r²SCAN+rVV10 predicts that K4OBr2 (space group No. 139) has an ω_max(Γ) without LO-TO splitting of 301 1/cm, a position of the strongest IR band of 301 1/cm, a strength of the most intense infrared absorption line normalised to the summed strength of all lines of 45 %, a band strength A of the most intense infrared absorption of 597 km/mol per formula unit and a volume-normalised total infrared band strength of 6.28 km/mol per Å³.

r2SCAN predicts that KC2N2I (space group C2/m) has an ω_max(Γ) without LO-TO splitting of 2179 1/cm, a Raman shift of the strongest line from 120 to 400 cm⁻¹ of 347 1/cm, a Raman scattering efficiency of the strongest peak in the 120–400 cm⁻¹ range of 70.8 10⁻⁹ per cm and steradian, a total Raman efficiency S_tot in the 120–400 cm⁻¹ window without LO lines of 95.5 10⁻⁹ per cm and steradian and a fraction of the full spectrum's integrated Raman intensity due to the strongest line from 120 to 400 cm⁻¹ of 13 %.

r2SCAN gives CsRb3Ta4O12 (space group No. 160) an ω_max(Γ) without LO-TO splitting of 835 1/cm, a Raman scattering efficiency of the strongest peak in the 120–400 cm⁻¹ range of 1603.2 10⁻⁹ per cm and steradian, a total Raman efficiency S_tot in the 120–400 cm⁻¹ window without LO lines of 4402.6 10⁻⁹ per cm and steradian and a fraction of the full spectrum's integrated Raman intensity due to the strongest line from 120 to 400 cm⁻¹ of 29 %.

r2SCAN gives NaAu4Zn4 (space group No. 127) an ω_max(Γ) without LO-TO splitting of 212 1/cm, a minimum optical vibrational frequency of 14 1/cm and a frequency of Na vibrating in phase with its periodic images of 145 1/cm.

r2SCAN gives Y2ScGa6 (space group No. 191) an ω_max(Γ) without LO-TO splitting of 298 1/cm, a minimum optical vibrational frequency of 32 1/cm and a frequency of Sc vibrating in phase with its periodic images of 142 1/cm.

r2SCAN predicts that SrSn4 (space group No. 63) has an ω_max(Γ) without LO-TO splitting of 154 1/cm, a minimum optical vibrational frequency of 33 1/cm and a frequency of Sr vibrating in phase with its periodic images of 106 1/cm.

r2SCAN gives MnP-type NiSi (space group Pnma) an ω_max(Γ) without LO-TO splitting of 414 1/cm, a minimum optical vibrational frequency of 159 1/cm and an rms vibrational wavenumber of 276 1/cm. Experimentally, NiSi (Pnma) has a highest zone-centre phonon of 398 cm⁻¹ (film, Raman scattering at room temperature).

r2SCAN predicts that CsNb(PO4)2 (space group C2/m) has an ω_max(Γ) without LO-TO splitting of 1281 1/cm, a Raman shift of the strongest line from 120 to 400 cm⁻¹ of 321 1/cm, a Raman scattering efficiency of the strongest peak in the 120–400 cm⁻¹ range of 160.1 10⁻⁹ per cm and steradian, a total Raman efficiency S_tot in the 120–400 cm⁻¹ window without LO lines of 207.6 10⁻⁹ per cm and steradian and a fraction of the full spectrum's integrated Raman intensity due to the strongest line from 120 to 400 cm⁻¹ of 23 %.

r2SCAN gives behierite (tantalum borate) an ω_max(Γ) without LO-TO splitting of 1004 1/cm, a Raman shift of the strongest line from 700 to 1400 cm⁻¹ of 982 1/cm, a Raman scattering efficiency of the strongest peak in the 700–1400 cm⁻¹ range of 228.9 10⁻⁹ per cm and steradian, a total Raman efficiency S_tot in the 700–1400 cm⁻¹ window without LO lines of 353.1 10⁻⁹ per cm and steradian and a fraction of the full spectrum's integrated Raman intensity due to the strongest line from 700 to 1400 cm⁻¹ of 34 %.

r²SCAN+rVV10 gives CdBr2·H2O (space group No. 62) an ω_max(Γ) without LO-TO splitting of 3649 1/cm.

r2SCAN gives LaMgZn2 (space group Fm-3m) an ω_max(Γ) without LO-TO splitting of 195 1/cm, a minimum optical vibrational frequency of 108 1/cm and a frequency of La vibrating in phase with its periodic images of 119 1/cm.

r²SCAN+rVV10 predicts that L-antimony(III) oxyfluoride has an ω_max(Γ) without LO-TO splitting of 639 1/cm.

r2SCAN predicts that SrCd3Ge (space group I4mm) has an ω_max(Γ) without LO-TO splitting of 191 1/cm, a minimum optical vibrational frequency of 64 1/cm and a frequency of Sr vibrating in phase with its periodic images of 91 1/cm.

r2SCAN gives GaPH2Br2 (space group No. 44) an ω_max(Γ) without LO-TO splitting of 2461 1/cm, a Raman shift of the strongest line from 120 to 400 cm⁻¹ of 231 1/cm, a Raman scattering efficiency of the strongest peak in the 120–400 cm⁻¹ range of 437.5 10⁻⁹ per cm and steradian, a total Raman efficiency S_tot in the 120–400 cm⁻¹ window without LO lines of 630.3 10⁻⁹ per cm and steradian and a fraction of the full spectrum's integrated Raman intensity due to the strongest line from 120 to 400 cm⁻¹ of 27 %.

r2SCAN gives lanthanum dititanate pyrochlore an ω_max(Γ) without LO-TO splitting of 716 1/cm.

r2SCAN predicts that K6(B3O6)(N3)3 (space group No. 155) has an ω_max(Γ) without LO-TO splitting of 2159 1/cm.